1. As5In6P [P3m1]: PET-OMat-S (machine-learned potential) formation enthalpy -0.2 eV atom⁻¹
2. AlGa2N3 [P3m1], uniaxial strain ε = +1.5% along [11-20]: PW91 theoretical band gap Eg 2.1 eV; vs experiment: AlGa2N3 (alloy, P63mc): band gap = 4.09 eV (film, photoluminescence peak)